Calculated properties

When TiO$_2$ (No. 227) (-0.8% uniaxial deformation along [001]) is calculated with GFN1-xTB (tight binding), the volume is 21.2 Å³/atom. In the lab, unstrained TiO2 (P42/mnm) shows a volume of 10.38 Å³/atom (diffraction).

When cubic WO$_3$ ((001) plane strained biaxially by +3%, remaining dimensions unchanged) is calculated with PET-OMat-S (machine-learned potential), the energy relative to the unstrained cell is 46.02 meV/atom and the mean in-plane stress, positive in tension is 15.67 GPa.

We ran SevenNet-0 (machine-learned potential) on hexagonal close-packed Ni and found that its elastic Debye temperature is 464.6 K. Experiment gives Ni (Fm-3m) a Debye temperature of 450 K (calorimetric, low-temperature limit).

When AlCuNaS$_3$ (No. 44) is calculated with PBE+D4, the calculated band gap is 0.00 eV.

We ran GFN1-xTB (tight binding) on hexagonal-diamond Ge (P63/mmc) (-2.4% biaxial strain in the (10-10) plane) (remark: without LO-TO splitting) and found that its top optical phonon is 246 cm-1. Experimentally, unstrained Ge (4-layer polytype, P63/mmc) has a highest zone-centre phonon of 299 cm⁻¹ (powder, Raman).

We ran WC on CrHg$_2$O$_4$ (No. 139) and found that its density of states within about 0.2 eV of the Fermi level is 0.308 states/eV per atom, its spin polarisation near the Fermi level is 20.78 % and its largest spin moment on one atom is 0.998 μB.

We ran DFT (r2SCAN) on Ti$_2$PbSrO$_6$ (No. 25) (+1.5% shear, axes [001] and [100]) (remark: without LO-TO splitting) and found that its top optical phonon is 723 cm-1.

When ReW$_3$S$_4$Se$_4$ (No. 156) (at 4 GPa) is calculated with DFT (r2SCAN), the density of states within about 0.4 eV of the Fermi level is 0.218 states/eV per atom.

We ran PBE+D3(BJ) on SnHfS$_4$ (No. 164) (at 0.5 GPa) and found that its mean electron mass is 0.44 m_e.

When Zn$_3$Hg$_5$S$_7$Se (No. 156) is calculated with PET-OMat-S (machine-learned potential), the lowest optical phonon at the zone centre (negative if imaginary) is 17.30 cm⁻¹.

We ran DFT (PBEsol) on NiCuSeTe (No. 160) (at 12 GPa) and found that its lattice constant a is 3.555 Å, its lattice constant c is 17.07 Å, its density is 8.768 g/cm³ and its mean distance to the nearest neighbour is 2.441 Å.

When ordered ZnS$_{0.5}$Te$_{0.5}$ (No. 156) is calculated with PET-OMAD-S (machine-learned potential), the bulk modulus is 59 GPa.